Crystal, Space group, Case, Functional, Remark, Result, experiment
Ti3SbO2, P-3m1, -, LDA+U, -, V/N 12 Å³/atom, -
Ni2CoAl4 intermetallic, No. 166, -, PBEsol, -, V/N 14 Å³/atom, -
tetragonal silver thiogallate, -, "+1.6% biaxial strain parallel to (100), zero out-of-plane strain", r²SCAN, -, hole conductivity effective mass (directional harmonic mean) 0.526 m_e; E_strain 4.537 meV/atom; mean in-plane stress (negative in compression) 2.166 GPa, -
C7H4Cl2O, P21, -, r²SCAN+D4, -, theoretical band gap Eg 3.0 eV, -
PbTaNO2, No. 123, -, LDA, -, V/N 13 Å³/atom, -
Ca2AlSbO6, No. 225, -, LDA, -, average electron effective mass 0.34 m_e, -
CaScS2 (calcium scandium sulfide), No. 166, -, LDA, -, theoretical band gap Eg 0.0 eV, -
C4H8I4Sn, No. 114, "biaxial ε∥ = +0.5%, (110) plane", HSE06+D3, -, theoretical band gap Eg 4.2 eV, -
La6Al2NO, No. 225, "biaxial ε∥ = -3%, (110) plane", MACE-MPA-0 (machine-learned potential), -, V/N 25 Å³/atom, -
CuSnO2, C2/m, -3% biaxial strain in the (010) plane, rVV10, -, V/N 17 Å³/atom, -
PtCo4Pd intermetallic, No. 156, -, PBEsol, -, V/N 12 Å³/atom, -
MoO3-II, P21/m, +1.5% shear strain between [100] and [010], vdW-DF-C09, doubtful, average electron effective mass 0.94 m_e, -
magnesium metagermanate, No. 11, +3% uniaxial strain parallel to [010], MACE-MPA-0+D3(BJ) (machine-learned potential), -, V/N 12 Å³/atom, "unstrained MgGeO3 (C2/c): volume = 10.88 Å³/atom (293 K, diffraction)"
C10H4N2S2, No. 14, "+3% biaxial strain parallel to (010), zero out-of-plane strain", r²SCAN+D3(BJ), -, hole conductivity effective mass (directional harmonic mean) 3.047 m_e, -
In2Ga3P5, Imm2, -, PBEsol, doubtful, static dielectric constant ε0 13, -
SiGe7N16, No. 148, -, r²SCAN, -, V/N 8 Å³/atom, -
AgAlClBr3, No. 1, -, MS2, -, theoretical minimum vertical band gap 3.849 eV, -
MgZn6Te7 (magnesium zinc telluride), No. 160, "biaxial ε∥ = +0.75%, (11-20) plane", r²SCAN, -, V/N 30 Å³/atom, -
YS2, P21/c, -, r²SCAN-L, -, hole conductivity effective mass (directional harmonic mean) 0.365 m_e, -
Sn7S2Se2Te3, No. 12, +3% uniaxial strain parallel to [100], PBEsol, -, a-axis length 19.32 Å; cell parameter along the b axis 4.252 Å; c lattice constant 10.26 Å; crystallographic density Dx 6.068 g cm⁻³; mean nearest-neighbour distance 2.933 Å; shortest center-to-vertex distance in the Sn coordination polyhedron 2.844 Å, -
Ag2CuPO4, P1, +0.8% uniaxial strain along [001], BEEF-vdW, -, V/N 14 Å³/atom, -
TaVN, P4/nmm, -, HSE06, -, theoretical band gap Eg 0.0 eV, -
AgCuHgGeSe4, No. 40, -1.2% uniaxial strain parallel to [100], PBEsol, -, V/N 25 Å³/atom, -
RbCuGeF6, P312, -, PET-MAD-S 1.6 (machine-learned potential), -, C44 12.94 GPa; νH 0.416; longitudinal sound velocity vl (polycrystalline) 3.298 km/s; transverse wave speed cT in a polycrystalline solid 1.251 km/s; Debye temperature from elastic constants 164.3 K, -